formula; space group; system; expt.; theory; atomic volume [Å³ per atom]
Tl2Se (dithallium selenide); I422; -; -; r2SCAN+rVV10; 30
SrAuBi; P6_3mc; -; SrAuBi (P63/mmc): volume = 28.80 Å³/atom (diffraction); DFT (r2SCAN); 30
K3YIr2O9; P-6m2; -; -; DFT (r2SCAN); 15
Mn3TiO6; R3; -; -; r2SCAN+U; 11
LiPdBe; P4/nmm; -; -; DFT (r2SCAN); 13
BeB2S4; I-4; -; -; DFT (r2SCAN); 14
defect chalcopyrite zinc aluminum selenide; -; -; volume = 23.58 Å³/atom (diffraction); DFT-PBE; 25
Sr2Ti3O8; C2/m; -; -; DFT (r2SCAN); 13
Zr4NiGa; I422; -; -; DFT (r2SCAN); 19
Sr2ZnSi; R3m; -; -; DFT (r2SCAN); 33
V2Mn4AlAs; P4/mmm; -; -; DFT (r2SCAN); 14
MnSiF6 (manganese fluosilicate); R-3; -; -; r2SCAN+U; 12
LaRhSn2; Cmcm; -; -; DFT (r2SCAN); 24
VFeCoBe; R-3m; -; -; DFT-PBEsol; 10
Tl2Ca4O5; P-3m1; -; -; r2SCAN+rVV10; 16
Ni2P2O7; C2/m; -; Ni2P2O7 (P21/c): volume = 10.42 Å³/atom (diffraction); r2SCAN+U; 11
LiMnO2 (lithium manganese dioxide); Cm; -; LiMnO2 (Pmmn): volume = 9.24 Å³/atom (diffraction); r2SCAN+U+rVV10; 10
Li10Tl2S7; P3m1; -; -; r2SCAN+rVV10; 18
hexagonal lanthanum(III) phosphate; -; -; LaPO4 (P21/c): volume = 12.66 Å³/atom (diffraction); DFT (r2SCAN); 16
Ca4AgPSe2; Cmmm; -; -; DFT (r2SCAN); 27
CaInGa; P6_3/mmc; NM calculation; -; DFT (r2SCAN); 25
Sr3NiInO6; R-3c; -; -; DFT (r2SCAN); 14
CsSiBr3; R3m; -; -; DFT (r2SCAN); 36
UIrPtSi2; P4/nmm; -; -; DFT (r2SCAN); 17
rhombohedral BiAlO3; R3c; -; -; r2SCAN+rVV10; 11
ThIrGa; P-62m; -; -; DFT (r2SCAN); 21
α-As2Te3; C2/m; -; volume = 28.47 Å³/atom (diffraction); DFT (r2SCAN); 31
Fe4Co3Ni; R-3m; -; -; DFT (r2SCAN); 11
RbSc(SO4)2; P-3c1; -; -; DFT (r2SCAN); 15
HgAl2CrF8; Cmmm; -; -; r2SCAN+U; 15
Rb2SrGe4; R3m; -; -; hybrid DFT (HSE06); 32
LiCoAs; P4/nmm; -; -; DFT (r2SCAN); 14